First-principles data

- NiZr2S4 (space group Cm, No. 8), uniaxial strain ε = -1.5% along [010]: BEEF-vdW V/N 19.6 A^3/atom
- SnPbO3 (space group R-3, No. 148): PBEsol V/N 16.7 A^3/atom [experiment: SnPbO3 (Fd-3m): volume 15.39 Å³/atom (diffraction)]
- ordered Cd0.75Hg0.25Te (space group R3m, No. 160): PBEsol V/N 34.3 A^3/atom
- Ca2BaNP (space group P4/mmm, No. 123), under 6 GPa: TPSS V/N 22.6 A^3/atom
- PbCdRb2 (space group Cmcm, No. 63): SevenNet-l3i5 (machine-learned potential) V/N 44.4 A^3/atom
- CO2 (space group C2/c): r2SCAN+D3(BJ) (remark: doubtful) V/N 15.2 A^3/atom [experiment: CO2 (Pa-3): volume 14.82 Å³/atom (150 K, diffraction)]
- Zn2CdS3 (space group P3m1, No. 156): MACE-MPA-0 (machine-learned potential) V/N 22.1 A^3/atom
- C2H5Cl (space group P21/c, No. 14), under 3 GPa: LDA V/N 7.6 A^3/atom [experiment: C2H5Cl (P21/c) at ambient pressure: volume 11.05 Å³/atom (120 K, diffraction)]
- AlCd2CuTe4 (space group I-42m, No. 121): r2SCAN V/N 31.1 A^3/atom
- VNb2Ta2N5 (space group P-6m2, No. 187), (0001) in-plane biaxial strain of +1.5%: PBEsol V/N 10.5 A^3/atom
- PtSn2TiS8 (space group Cm, No. 8): r2SCAN+rVV10 V/N 21.2 A^3/atom
- La2Ni4CoSi3 (space group P-4m2): PBEsol V/N 15.6 A^3/atom
- RuNbGe (space group P-6m2, No. 187): PET-OMAD-S (machine-learned potential) V/N 15.1 A^3/atom
- ordered Li3As0.5P0.5 (space group P-6m2, No. 187): LDA V/N 14.5 A^3/atom
- Pb2HfSrO6 (space group F-43m, No. 216): r2SCAN V/N 14.5 A^3/atom
- Pb2Sn2CdS5 (space group R3m): MACE-MPA-0 (machine-learned potential) V/N 25.0 A^3/atom
- CoY3Te (space group P21/m, No. 11): MACE-MPA-0 (machine-learned potential) V/N 26.1 A^3/atom
- AuRh8 (space group I4/mmm, No. 139): PBEsol V/N 14.0 A^3/atom
- InCoRe (space group I4mm, No. 107): MACE-MPA-0 (machine-learned potential) V/N 14.9 A^3/atom
- As4S3 (space group R-3m): rev-vdW-DF2 (remark: doubtful: it relaxed to a cell whose proportions differ from the given one's by over 8%) V/N 20.9 A^3/atom [experiment: As4S3 (Pnma): volume 26.08 Å³/atom (diffraction)]
- Al2Cu2AgPt3 (space group Pmmm, No. 47): PBEsol V/N 13.9 A^3/atom
- CsUO3Br (space group P21/m): PET-MAD-S 1.6 (machine-learned potential) V/N 24.2 A^3/atom
- delafossite CuScO2 (space group R-3m, No. 166), (0001) in-plane biaxial strain of +3%: PBEsol+U V/N 13.1 A^3/atom [experiment: unstrained CuScO2 (R-3m): volume 12.75 Å³/atom (diffraction)]
- CuPt6Fe (space group P4/mmm, No. 123): PET-OMat-S (machine-learned potential) V/N 14.8 A^3/atom
- TiSrH4 (space group R-3m, No. 166), under 4 GPa: PBEsol V/N 9.9 A^3/atom
- ReVNb2S8 (space group Imm2, No. 44): HSE06+D3(BJ) V/N 17.0 A^3/atom
- Sc2Pd2Pb (space group P4/mbm): PBEsol V/N 19.0 A^3/atom
- WMg4Te3O16 (space group C2, No. 5), (001) in-plane biaxial strain of -2%: r2SCAN V/N 10.6 A^3/atom
- Al4Ni2PtIr (space group R-3m, No. 166): AM05 V/N 12.9 A^3/atom
- BaTlO6I (space group P312): rSCAN V/N 16.6 A^3/atom
- VAg3Sc3Te8 (space group R-3m, No. 166): r2SCAN V/N 27.7 A^3/atom
- PtCoBa2N (space group P4/mmm, No. 123): HSE06 V/N 23.3 A^3/atom